Q: What does DFT-PBEsol give for LaYAl2S6 in R32 (under biaxial strain of +2.4% in the (0001) plane)?
A: The strain normal to the (0001) plane is -2.299 %.

Task: estimate the DFT-PBEsol result for ordered Si0.5Ge0.5 in R-3m ((0001)-plane biaxial strain: +1.5%, cell clamped out of plane).
Answer: mean distance to the nearest neighbour 2.418 Å, shortest distance from Ge to its first shell of neighbours 2.419 Å and longest distance from Ge to its first shell of neighbours 2.454 Å

Task: estimate the DFT (LDA) result for WTiSe2Te2 in P-6m2.
Answer: density of states within about 0.2 eV of the Fermi level 0.453 states/eV per atom

Task: estimate the DFT-PBE result for ordered In0.75Al0.25Sb0.75As0.25 in Pm.
Answer: volume 32.9 Å³/atom

Task: estimate the DFT-PBEsol result for fluorite-type silicon(IV) oxide.
Answer: calculated band gap 1.87 eV
Experimentally, SiO2 (quartz, P3121) has a band gap of 9.0 eV (approximate).

Q: What does DFT-PBE give for RbYS2 in R-3m (under biaxial strain of -2% in the (11-20) plane)?
A: The lowest optical phonon at the zone centre (negative if imaginary) is 77.60 cm⁻¹.

Q: What does DFT-PBEsol give for Ga5AlN6 in Cm (+1.6% biaxial strain in the (010) plane)?
A: The hole mass (harmonic mean over directions) is 0.391 m_e, the energy relative to the unstrained cell is 7.146 meV/atom and the mean in-plane stress, positive in tension is 6.382 GPa.

Task: estimate the DFT-PBEsol result for HfGe3O8 in Immm.
Answer: formation energy -2.11 eV/atom

Q: What does MACE-MPA-0 (machine-learned potential) give for B5AlP4As2 in Cm?
A: The formation energy is -0.15 eV/atom.

Q: What does DFT-PBEsol give for ZrNbN2 in P-6m2?
A: The formation energy is -1.45 eV/atom.

Task: estimate the DFT-r2SCAN result for Li13Sn5 in P-3m1.
Answer: volume 18.0 Å³/atom
Measurements on it find a volume of 18.20 Å³/atom (diffraction).

Q: What does DFT-PBEsol give for B1 hafnium(III) nitride?
A: The density of states within about 0.2 eV of the Fermi level is 0.300 states/eV per atom, the mean Fermi velocity is 11.04 10⁵ m/s, the Drude plasma energy (mean over directions) is 9.347 eV and the resistivity times mean free path, ρλ (mean over directions) is 6.491 10⁻¹⁶ Ω m².
Experimentally, HfN (Fm-3m) has a plasma energy of 8.01 eV (film, 295 K, Drude-Lorentz fit to published optical spectra).

Q: What does DFT-PBE give for ordered RuGe0.5Si0.5 in P4/mmm?
A: The density of states within about 0.2 eV of the Fermi level is 0.171 states/eV per atom.

Q: What does revPBE give for Mg2ZnO3 in Immm?
A: The volume is 10.1 Å³/atom.

Task: estimate the PET-MAD-S 1.6 (machine-learned potential) result for Ba3SrNb2O9 in P-3m1 (under biaxial strain of -1.5% in the (0001) plane).
Answer: energy relative to the unstrained cell 4.036 meV/atom and mean in-plane stress, positive in tension -2.807 GPa

Q: What does DFT-PBE give for Ba2TiMnO6 in P4/mmm (on the lattice of Ba2ZrMnO6) (remark: doubtful)?
A: The spin polarisation near the Fermi level is 68.71 %.